At the r2SCAN level, CdZnTe2 (P-4m2, #115) shows an atomic volume of 32 A^3/atom.

At the HISS level, MgCs2GeTe4 (I-42m, #121) shows an atomic volume of 39 A^3/atom.

At the PBEsol level, Cd3SSe2 (C2/m, #12) shows an atomic volume of 21 A^3/atom.

According to Stillinger-Weber (force field), Zn3HgS2Se2 (Pm, #6) has an atomic volume of 23 A^3/atom.

According to PBEsol, MgZn3Se3Te (Cm) has an atomic volume of 25 A^3/atom.

According to PBEsol, AlCaF6 (Fm-3m, #225) (+1.5% [111] uniaxial strain) has an atomic volume of 16 A^3/atom.

According to rVV10, B2 CaTe has an atomic volume of 31 A^3/atom. When CaTe (Fm-3m) is measured, the volume is 31.93 Å³/atom (diffraction).

According to LDA, In2Al2P3Bi (Amm2, #38) has an atomic volume of 25 A^3/atom.

According to r²SCAN+D3(BJ)-ATM, W3Ta2N5 (P-6m2, #187) has an atomic volume of 10 A^3/atom.

At the HSE06 level, Al2Ga2As2PSb (P2, #3) shows an atomic volume of 24 A^3/atom.

At the SevenNet-0 (machine-learned potential) level, RbCsAuBi (Ama2) shows an atomic volume of 43 A^3/atom.

At the HSE06 level, Ta3HfP4 (Pm-3m, #221) shows an atomic volume of 16 A^3/atom.

At the SevenNet-l3i5 (machine-learned potential) level, AlMn3 (Fm-3m, #225) (remark: not the ground state) shows an atomic volume of 12 A^3/atom.

According to r2SCAN, Al2GaN3 (Immm, #71) (external pressure of 6 GPa) has an atomic volume of 8 A^3/atom.

According to PBEsol, W2NbC (Cmcm, #63) has an atomic volume of 13 A^3/atom.

At the r2SCAN level, Y2TiIn2 (Immm) shows an atomic volume of 26 A^3/atom.

According to PET-MAD-S 1.6 (machine-learned potential), Sn3CdRh2 (Fmmm, #69) has an atomic volume of 21 A^3/atom.

At the Tersoff (force field) level, GeSi2 (Imma, #74) shows an atomic volume of 21 A^3/atom.

At the HSE06 level, Mo2IrRh (P4/mmm) (+1.6% biaxial strain in the (001) plane) shows an atomic volume of 15 A^3/atom.

At the r2SCAN level, LuLaS2F2 (C2/m, #12) shows an atomic volume of 18 A^3/atom.

According to PBEsol, Au3Zn (P4/mmm) has an atomic volume of 16 A^3/atom. When Au3Zn (Cmce) is measured, the volume is 16.26 Å³/atom (diffraction).

At the r2SCAN level, Pd6TeSe3 (R3, #146) shows an atomic volume of 20 A^3/atom.

At the PBEsol level, CuBiS2 (R-3m) shows an atomic volume of 27 A^3/atom. Experimentally, CuBiS2 (Pnma) has a volume of 21.81 Å³/atom (diffraction).

According to PET-OMat-S (machine-learned potential), WCdAl2 (I4/mmm) has an atomic volume of 17 A^3/atom.